DFT results

- CsInCl4 (space group P42/nmc), at 2 GPa: HSE06 calculated direct band gap 5.123 eV
- Ba2Nb2O7 (space group Cmc21): HSE06@PBE calculated direct band gap 4.550 eV
- Ag$_{2}$BiO$_{3}$ (space group Pc), +1.12% shear, axes [100] and [010]: HSE03 calculated direct band gap 1.443 eV [experimental value: unstrained Ag2BiO3 (orthorhombic Pnn2): band gap = 1.25 eV (ceramic, spectroscopic ellipsometry)]
- zinc blende Si$_{0.5}$Sn$_{0.5}$: PBE calculated direct band gap 0.387 eV
- Ge$_{2}$As$_{2}$Te$_{5}$ (space group P-3m1), +3% [11-20] uniaxial strain, lateral dimensions fixed: GLLB-SC calculated direct band gap 0.526 eV
- ordered In$_{0.2}$Al$_{0.8}$P (space group R3m), uniaxial strain ∥ [0001]: -3%: PBEsol calculated direct band gap 1.775 eV
- LaBiGa$_{2}$O$_{6}$ (space group I-42m): HSE06@PBE calculated direct band gap 3.882 eV
- WMoTe4 (space group P-6m2), -1.5% biaxial strain in the (0001) plane: GLLB-SC calculated direct band gap 1.341 eV
- ordered Cd$_{0.5}$Zn$_{0.5}$Te (space group P3m1), -2.4% equibiaxial strain in (0001): HSE06 calculated direct band gap 1.454 eV
- GeSe, two-dimensional crystal: PBEsol calculated direct band gap 0.881 eV
- BN (space group P63/mmc), +1% biaxial strain in the (0001) plane: LDA calculated direct band gap 3.314 eV [experimental value: BN (hexagonal (layered), P63/mmc): smallest direct gap = 6.42 eV (film, 300 K, photocurrent excitation spectroscopy)]
- K2Sn2Se5 (space group C2/c), +2% biaxial strain in the (010) plane: PBE0@PBE calculated direct band gap 2.423 eV
- ilmenite-type MgGeO3 (space group R-3): r2SCANh calculated direct band gap 5.384 eV [experimental value: MgGeO3 (Pbca): optical gap = 5.68 eV (polycrystal, 295 K, diffuse reflectance)]
- CsNaGeAs2 (space group Ima2): HSE06@PBE calculated direct band gap 1.452 eV
- ordered ZnS$_{0.2}$Se$_{0.8}$ (space group R3m): PBE+D3(BJ) calculated direct band gap 1.405 eV [experimental value: ZnS0.2Se0.8 (P63mc): band gap = 2.84 eV (nanostructure, UV-vis absorption edge)]
- Ca$_{3}$MgF$_{8}$ (space group Cmmm): r2SCAN+rVV10 calculated direct band gap 7.114 eV
- Sn$_{3}$S$_{2}$Se$_{4}$ (space group R3), under an applied pressure of 1.5 GPa: HSE06@PBE calculated direct band gap 1.453 eV
- ordered Cs$_{0.5}$Na$_{0.5}$HO (space group Pm): PBE+D3 calculated direct band gap 2.595 eV
- CdCl2 (space group P-4m2): HSEsol calculated direct band gap 4.201 eV [experimental value: CdCl2 (R-3m): band gap = 6.4 eV (single crystal, near-normal-incidence reflectance)]
- Si5Ge7 (space group Cm): rev-vdW-DF2 calculated direct band gap 0.189 eV
- HfWO$_{5}$ (space group Pmn2$_{1}$): r2SCAN+rVV10 calculated direct band gap 1.159 eV
- BaPbS$_{2}$ (space group R-3m), uniaxial strain ∥ [11-20]: -3%: HSE06 calculated direct band gap 2.471 eV
- YSbO$_{4}$ (space group Cmmm), under an applied pressure of 7.5 GPa: PBE0 calculated direct band gap 3.883 eV
- CdHgBeTe$_{3}$ (space group P3m1): PBE calculated direct band gap 0.450 eV